r²SCAN gives Ge₅S₂SnTe₄ in Cm (+1% strain applied along the [100] axis) a mean atomic volume of 27 A^3/atom. GGA-PBEsol predicts that SSc₂Si in R3̄m has a mean atomic volume of 18 A^3/atom. PET-OMat-S (machine-learned potential) predicts that BiLaNa₂Se₄ in P2/m has a mean atomic volume of 28 A^3/atom. r²SCAN gives Al₃As₃BiGa in R3m a mean atomic volume of 25 A^3/atom. r²SCAN predicts that In₃La₄Pt in Pmm2 has a mean atomic volume of 31 A^3/atom. r²SCAN predicts that ordered Zn₀.₂₅Cd₀.₇₅S in Pm3̄m has a mean atomic volume of 19 A^3/atom. BEEF-vdW gives AsPRu in Pmn2₁ ((001)-plane biaxial strain: +3%) a mean atomic volume of 17 A^3/atom. r2SCAN+D3(BJ) gives α-platinum dioxide in P3̄m1 a mean atomic volume of 11 A^3/atom. HSE predicts that BaPbS₂ in Pm has a mean atomic volume of 31 A^3/atom. GGA-PBEsol predicts that CrRh in P4/mmm has a mean atomic volume of 12 A^3/atom. BEEF-vdW predicts that SSe₅TiZr₂ in Cm has a mean atomic volume of 26 A^3/atom. PET-OMAD-S (machine-learned potential) gives Pb2Cd3STe4 in R3m a mean atomic volume of 37 A^3/atom. HSE predicts that ordered Zn₂Se₀.₅S₀.₅Po in I4̄ (+3% strain applied along the [110] axis) has a mean atomic volume of 27 A^3/atom. r²SCAN gives SiS₂ (silicon disulfide) in P4₂/mnm a mean atomic volume of 18 A^3/atom. Experimentally, SiS2 (I-42d) has a volume of 21.34 Å³/atom (diffraction). GGA-PBEsol predicts that SrAs3 in C2/m has a mean atomic volume of 25 A^3/atom. SG4 gives AlGeNi in P4/nmm a mean atomic volume of 14 A^3/atom. GGA-PBEsol predicts that ordered Cd₀.₂₅Hg₀.₂₅Zn₀.₅Se in Cm has a mean atomic volume of 25 A^3/atom. r²SCAN gives NiAgSn8 in C222 a mean atomic volume of 24 A^3/atom. r²SCAN gives BaHIS in P6₃mc a mean atomic volume of 34 A^3/atom. HSE06+D3(BJ) gives Pt2SSe3 in Cm (at 2 GPa) a mean atomic volume of 18 A^3/atom. PBEsol+U gives BaHfO₈V₂ in P3̄m1 a mean atomic volume of 16 A^3/atom. GGA-PBEsol gives ordered NbGe₀.₇₅Sn₀.₂₅ in Pm a mean atomic volume of 19 A^3/atom. GGA-PBEsol gives Rb2HfCl4Br2 in I4/m a mean atomic volume of 31 A^3/atom. DFT-LDA predicts that CsLiTeCl6 in P312 (at 4 GPa) has a mean atomic volume of 25 A^3/atom. r²SCAN predicts that C40 VSi2 in P6222 (-1.2% uniaxial strain along [11-20]) has a mean atomic volume of 12 A^3/atom. In the lab, unstrained VSi2 (P6422) shows a volume of 12.82 Å³/atom (diffraction). DFT-LDA gives ZnSc2SeS3 in Cm a mean atomic volume of 24 A^3/atom. PET-OMat-S (machine-learned potential) predicts that ordered KLiSe₀.₅Te₀.₅ in P4mm (+2.4% strain applied along the [110] axis) has a mean atomic volume of 28 A^3/atom. GGA-PBEsol gives In6PN4Sb in P3m1 a mean atomic volume of 19 A^3/atom. rigid-ion Morse (force field) predicts that SrAl₄O₇ (strontium dialuminate) in C2/c ((001)-plane biaxial strain: +2%) has a mean atomic volume of 13 A^3/atom. Experimentally, unstrained SrAl4O7 (C2/c) has a volume of 13.03 Å³/atom (diffraction). PET-OMat-S (machine-learned potential) gives ordered Hg₀.₂₅Zn₀.₇₅Se in R3m a mean atomic volume of 25 A^3/atom. GGA-PBEsol predicts that Ga₂InP₃ in Cmc2₁ has a mean atomic volume of 22 A^3/atom. PET-OMat-S (machine-learned potential) predicts that CuNb in P2/m has a mean atomic volume of 15 A^3/atom.